Computed values

compound; space group; functional; remark; calculated band gap [eV]; measured
GdB3O6 (gadolinium metaborate); Cc; HSE06; -; 6.52; -
Ga2MgSiN4; I-42m; DD-r²SCANH with spin-orbit coupling; -; 4.92; -
Ga2ZnGeN4; Pmn21; an optimally tuned hybrid with spin-orbit coupling; -; 3.50; Ga2ZnGeN4 (alloy, P63mc): band gap 3.02 eV
InMg2SbTe2; Pmn21; HSE06; -; 1.64; -
WVO4; P-1; HSEsol; -; 1.53; -
GaScSrBaO5; C2; DD-RSH-CAM with spin-orbit coupling; -; 5.95; -
MgPo; P63/mmc; HSE06; -; 0.92; -
SnIn3MgP5; C2221; DD-r²SCANH with spin-orbit coupling; -; 1.84; -
Mo4TiN3; I4/mmm; LDA; -; 0.00; -
DySi3O; P-3m1; HSE06; 4f levels left out; 1.16; -
LiScO2; I41/amd; DD-RSH-CAM; -; 7.46; -
MgS; P42/mnm; HSE06; -; 4.49; -
NbSn2Pb4AsO13; C2; r²SCANh; -; 2.46; -
Al2HgTe4; I-4; HSE06; -; 1.96; -
Be4ZnTe5; I-4m2; HSE06; -; 2.60; -
Cu7Ni2Te12; P-31m; r²SCAN+rVV10; -; 0.00; -
TiSBr; Pmmn; r²SCAN+rVV10; -; 0.00; -
Pt6AsS11; P2/m; HSE06; -; 1.12; -
La5Sr4C18; C2/m; r2SCAN; -; 0.00; -
TiCrCuS4; P4122; HSE06; -; 0.62; -
K2TiCdSi2; P-4m2; r²SCANh; -; 0.86; -
Zn2CuCa; Cmcm; r2SCAN; -; 0.00; -
Be8BaAs2P4; Immm; HSE06; -; 0.00; -
Zr5Hf3Ba8O24; R-3m; HSE06; -; 4.85; -
Zn2Mg2SrBaP4; P21/m; HSE06; -; 1.48; -
Cu2SiTe2Se; Cmc21; HSE06 with spin-orbit coupling; -; 0.95; -
Ti8N7; P-3m1; r2SCAN; -; 0.00; -
CIPS (copper indium phosphorus sulfide); Cc; HSE06; -; 2.68; -
HgGeS; Cmc21; HSE06; -; 0.84; -
Sb2Te3 (antimony tritelluride); P-3m1; HSE06; -; 0.56; Sb2Te3 (R-3m): band gap 0.3 eV (300 K)
Pd2LiP; Fm-3m; r2SCAN; -; 0.00; -
Zn2HgSb3; Pbca; HSE06; -; 0.36; -